Calculations on NbW5 intermetallic (space group Cmmm, orthorhombic) (at a pressure of 12 GPa) with PBE yield a DOS near E_F (about ±0.2 eV) of 0.407 states/eV per atom. With PBE0@PBE, we obtain for a freestanding sheet of ordered Hf0.5Zr0.5S2 a CBM depth below vacuum of 4.43 eV. Calculations on NaLiNb2O6 (space group R3) (+3.6% biaxial strain in the (0001) plane, other dimensions held) with rev-vdW-DF2 yield a CBM effective mass of 1.30 m0. Calculations on Ca1 Fe2 Ge2 O8 (space group P-3, trigonal) with PBE+U yield a unit cell dimension a of 5.424 Å and a unit-cell edge length c of 7.703 Å. With PET-OMat-S+D3(BJ) (machine-learned potential), we obtain for ordered Ga0.625Al0.375As0.25Sb0.75 (space group Pm, monoclinic) a frequency of the lowest Γ-point optical mode (negative values denote imaginary frequencies) of 34.57 1/cm. Calculations on the magnesium zinc oxide Mg2ZnO3 (space group I4/mmm, tetragonal) (+1.5% shear, axes [001] and [110]) with PBEsol yield a mean nearest-neighbour distance of 2.105 Å, a smallest first-neighbour distance of zinc of 2.119 Å and a largest Zn–ligand distance in the first coordination shell of 2.132 Å. With PET-MAD-S 1.6 (machine-learned potential), we obtain for the titanium platinum palladium silicide Ti2PtPdSi4 (space group Pm, monoclinic) (under uniaxial strain of +2% in the [010] direction) a cell volume per atom of 14.9 Å³ per atom. Calculations on PdAg3 intermetallic (space group Pnnm, orthorhombic) with EAM (force field) yield a cell volume per atom of 16.4 Å³ per atom. Calculations on ordered GaP0.5Sb0.5 (space group P-4m2, tetragonal) (ε_biax = +1% in the (001) plane) with PET-OMAD-S (machine-learned potential) yield a cell volume per atom of 24.3 Å³ per atom. Calculations on the hafnium niobium titanium oxide Hf2NbTiO8 (space group P-42m, tetragonal) with PBE (remark: doubtful: it includes the strain energy of another functional's geometry) yield a formation enthalpy of -3.21 eV atom⁻¹. With PBE0@PBE, we obtain for Pb4S2SeTe (space group Pmm2) (at 2 GPa) a calculated direct gap E_g,dir of 1.164 eV. With PET-MAD-S 1.6 (machine-learned potential), we obtain for Br2 Cl1 Tl3 (space group P-6m2, hexagonal) an arithmetic mean of the Voigt and Reuss shear moduli of 7.01 GPa, an E_VRH of 18.72 GPa, an elastic stiffness c11 of 23.09 GPa, an elastic stiffness c12 of 14.76 GPa, an elastic stiffness c13 of 15.73 GPa and an elastic stiffness c33 of 34.26 GPa. Calculations on a sheet of WMoSe4 (+1% biaxial strain in its plane) with GLLB-SC yield a calculated direct gap E_g,dir of 1.852 eV. With MACE-MPA-0 (machine-learned potential), we obtain for Bi1 F2 N2 V1 (space group Cmmm, orthorhombic) (+2.25% shear, axes [001] and [100]) an E_strain of 1.493 meV atom⁻¹ and a shear stress σ_s of 1.464 GPa. With GW (G0W0 from PBE), we obtain for ordered In0.5Ga0.5S (space group P-6m2, hexagonal) (lattice fixed to that of InGaSe2) a calculated energy band gap of 1.34 eV. Calculations on ordered W0.5Mo0.5S1.5Se0.5 (space group Cm, monoclinic) (+3% biaxial strain parallel to (100), zero out-of-plane strain) with PBE+D3(BJ) yield a mean nearest-neighbour distance of 2.444 Å, a smallest first-neighbour distance of tungsten of 2.414 Å and a largest W–ligand distance in the first coordination shell of 2.546 Å. Calculations on the lithium indium cobalt oxide Li3In2CoO6 (space group C2/m, monoclinic) with PBEsol yield a formation enthalpy of -1.70 eV atom⁻¹. Calculations on ordered Ga0.5Al0.5P (space group R3m, rhombohedral) (at a pressure of 3 GPa) with MACE-MPA-0 (machine-learned potential) yield a cell volume per atom of 20.2 Å³ per atom. With WC, we obtain for the strontium iron oxide SrFeO2 (space group P4/mmm, tetragonal) (ε_biax = +1.6% in the (001) plane) a cell volume per atom of 13.2 Å³ per atom. Experiment gives unstrained SrFeO2 (P4/mmm) a volume of 13.84 Å³/atom (diffraction). Calculations on pyrargyrite silver thioantimonite (space group R3c, rhombohedral) (ε_biax = -1.6% in the (0001) plane) with PBEsol yield a CBM effective mass of 0.42 m0. With AM05, we obtain for the barium lead fluoride BaPbF4 (space group P4/nmm, tetragonal) (remark: doubtful: it includes the strain energy of another functional's geometry) a formation enthalpy of -2.98 eV atom⁻¹. Calculations on body-centered cubic strontium with PBEsol yield a cell volume per atom of 51.2 Å³ per atom. Measurements on Sr (Fm-3m) find a volume of 56.32 Å³/atom (diffraction). Calculations on ordered Cd0.5Hg0.5Se (space group P3m1, trigonal) (under uniaxial strain of -1.2% in the [1-100] direction) with PBE yield an E_strain of 0.513 meV atom⁻¹ and an axial stress under uniaxial loading (tensile positive) of -0.441 GPa. Calculations on C2 Si1 Ti1 (space group R3m, rhombohedral) with HSE06+D3(BJ) yield a calculated direct gap E_g,dir of 2.217 eV. Calculations on W2MoO9 (space group Cmmm) (+1.5% uniaxial strain along [001]) with SevenNet-0 (machine-learned potential) yield an E_strain of 5.392 meV atom⁻¹ and an axial stress under uniaxial loading (tensile positive) of 7.869 GPa. With PBEsol, we obtain for ordered SrHf0.5Ti0.5O3 (space group I4/m, tetragonal) (ε_biax = -1% in the (001) plane) a strain component in the direction normal to (001) of 0.630 %. With PBEsol, we obtain for the indium gallium yttrium nitride InGa2YN4 (space group P-42m, tetragonal) a frequency of the lowest Γ-point optical mode (negative values denote imaginary frequencies) of 128.2 1/cm and an orientationally averaged electronic relative permittivity ε_r,∞ of 7.286. Calculations on ordered Cs2Hf0.5Zr0.5I6 (space group R-3m, rhombohedral) (ε_biax = -2% in the (10-10) plane) with PBEsol yield a unit cell dimension a of 8.213 Å, a unit-cell edge length c of 39.09 Å, a density of 5.164 g/cm^3, a mean nearest-neighbour distance of 3.090 Å, a smallest first-neighbour distance of iodine of 2.819 Å and a largest I–ligand distance in the first coordination shell of 2.850 Å. With PET-OMAD-S (machine-learned potential), we obtain for 3R-LaCuO2 (remark: without LO-TO splitting) an ω_max(Γ) of 626 1/cm. Experimentally, LaCuO2 (R-3m) has a highest zone-centre phonon of 652 cm⁻¹ (3-layer polytype, powder, Raman). Calculations on K5LiSe3 (space group P-62m) (at 3 GPa) with r2SCANh yield a calculated energy band gap of 2.45 eV. With PET-MAD-S 1.6 (machine-learned potential), we obtain for Al2 As1 Ga4 P5 (space group Pmm2, orthorhombic) (remark: without LO-TO splitting) an ω_max(Γ) of 460 1/cm. With PBEsol, we obtain for the indium manganese tin telluride In2MnSnTe4 (space group I-42m, tetragonal) (ε_biax = +1.6% in the (001) plane) a largest local spin magnetic moment μ_spin of 4.036 Bohr magnetons, an E_strain of 1.942 meV atom⁻¹ and an average in-plane stress (tensile positive) of 0.698 GPa.